DFT-PBEsol gives orthorhombic WCrCo2B2 (#31) a magnetic moment of 0.00 μB per atom.
DFT-r2SCAN gives trigonal Rb3Lu(PO4)2 (#164) (remark: without LO-TO splitting) a top zone-centre optical mode of 1146 cm⁻¹.
r2SCAN+rVV10 gives Pb2SI2 (R-3m) a ρ of 6.64 g/cm3 and a cohesion energy of 3.13 eV atom⁻¹.
DFT-r2SCAN predicts that cubic Mo3Zn2C (#213) has a ΔE for the lowest-energy site swap of two unlike atoms of 1.55 eV.
DFT-r2SCAN predicts that tetragonal LaCo2B2 (#139) has a magnetic moment of 0.00 μB per atom.
DFT-r2SCAN gives rhombohedral Na3(SeO3)F (#160) a formation energy from the elements of -1.93 eV atom⁻¹.
PBEsol, Reuss's bound at 300 K predicts that cubic Sr3CaTl12 (#229) has a PBEsol Reuss bulk modulus KR at 300 K of 31.6 GPa.
r2SCAN+rVV10 predicts that rock salt GeSe has a computed Eg of 0.00 eV. When GeSe (Pnma) is measured, the band gap is 1.08 eV (powder, optical reflectance).
DFT-r2SCAN gives TbMn2Si2 (I4/mmm) a V/N of 16.7 A^3/atom.
r2SCAN, from the optical spectrum gives tetragonal SrMgIn3 (#119) a free-carrier plasma energy of 4.26 eV.
DFT-HSE06 gives rhombohedral As2Te2Se (#166) a computed Eg of 0.83 eV. As measured, As2Te2Se (amorphous) has an optical gap of 0.89 eV (optical absorption edge).
DFT-HSE06 predicts that monoclinic Ge3P2 (#12) has a computed smallest direct band-gap energy Eg,dir of 1.51 eV.
DFT-r2SCAN gives layered polysilane (SiH) a V/N of 17.4 A^3/atom. In experiments on SiH (P-3m1), the volume is 17.15 Å³/atom (diffraction).
DFT-HSE06 gives 3R-AgAlO2 a computed Eg of 2.84 eV. As measured, AgAlO2 (R-3m) has a band gap of 3.2 eV (3-layer polytype, powder, diffuse reflectance).
DFT-PBEsol gives hexagonal Mg3Zn5B (#189) (wavelength: 633, thickness: 10) a smallest eigenvalue of the plasma frequency tensor of 5.92 eV, an optical reflectance for 633 nm light of 74 %, a plasmonic quality factor −ε1/ε2 at 633 nm of 1.21, a L* of 85, an a* of 3 and a b* of 0.00.
DFT-r2SCAN predicts that trigonal Cu2ScS4 (#164) has a ρ of 3.82 g/cm3, an energy relative to competing phases of -31 meV per atom, a cohesion energy of 4.36 eV atom⁻¹ and a N(EF) of 0.25 per eV per atom.
r2SCAN+rVV10 gives BiGaSe3 (Cm) a magnetic moment of 0.00 μB per atom.
DFT-r2SCAN predicts that orthorhombic GaAlN2 (#25) has a me* of 0.26 m_0.
DFT-r2SCAN predicts that cubic NaLiBa2F6 (#225) (remark: without LO-TO splitting) has a top zone-centre optical mode of 446 cm⁻¹.
DFT-r2SCAN gives Nb2B3 (Cmcm) a width of the hyperbolic energy window of 0.00 eV, a C* value in CIELAB colour space of 3, a L* of 78, an a* of 0.00, a b* of 3 and a smallest eigenvalue of the plasma frequency tensor of 4.81 eV.
r2SCAN+rVV10 gives tetragonal Ca(BF4)2 (#87) a formation energy from the elements of -3.46 eV atom⁻¹.
DFT-PBEsol gives PdPtZn2 (P4/mmm) a ρ of 12.99 g/cm3 and a N(EF) of 0.20 per eV per atom.
DFT-HSE06 gives monoclinic Mg8H15F (#8) a V/N of 15.6 A^3/atom.
DFT-r2SCAN gives eta-Mn3N2 a ρ of 6.05 g/cm3, an energy relative to competing phases of -71 meV per atom, a cohesion energy of 4.44 eV atom⁻¹ and a N(EF) of 0.28 per eV per atom.
BEEF-vdW predicts that orthorhombic Sc3AsSe2I2 (#71) (compare: mixture) has an E_f (BEEF-vdW) of -1.459 eV atom⁻¹, a Bayesian error estimate for the energy of formation (BEEF-vdW) of 0.129 eV atom⁻¹, an uncertainty in the energy above the competing-phase mixture of 4 meV per atom and a share of ensemble functionals that energetically favor it over the mixture of competing phases of 0.0 %.
r2SCAN+rVV10 predicts that K2AgBi (Cmcm) has a magnetic moment of 0.00 μB per atom.
DFT-r2SCAN predicts that tetragonal Tl4MoO5 (#79) has a magnetic moment of 0.00 μB per atom.
DFT-PBEsol predicts that Sr2PdTiO6 (C2/m) has a formation energy from the elements of -2.39 eV atom⁻¹.
r2SCAN+rVV10 gives trigonal Pb3Zr2N2S2 (#156) a ρ of 7.73 g/cm3, a cohesion energy of 5.20 eV atom⁻¹ and a N(EF) of 0.203 per eV per atom.
r2SCAN, from the Fermi surface gives rhombohedral Th3Pd4 (#148) a ⟨ħω_p⟩ of 2.57 eV.
DFT-HSE06 predicts that monoclinic Cs3BSb2 (#14) has a computed smallest direct band-gap energy Eg,dir of 2.07 eV and a computed Eg^SOC of 1.88 eV.
DFT-r2SCAN gives AcPdSn (Pnma) a formation energy from the elements of -0.90 eV atom⁻¹.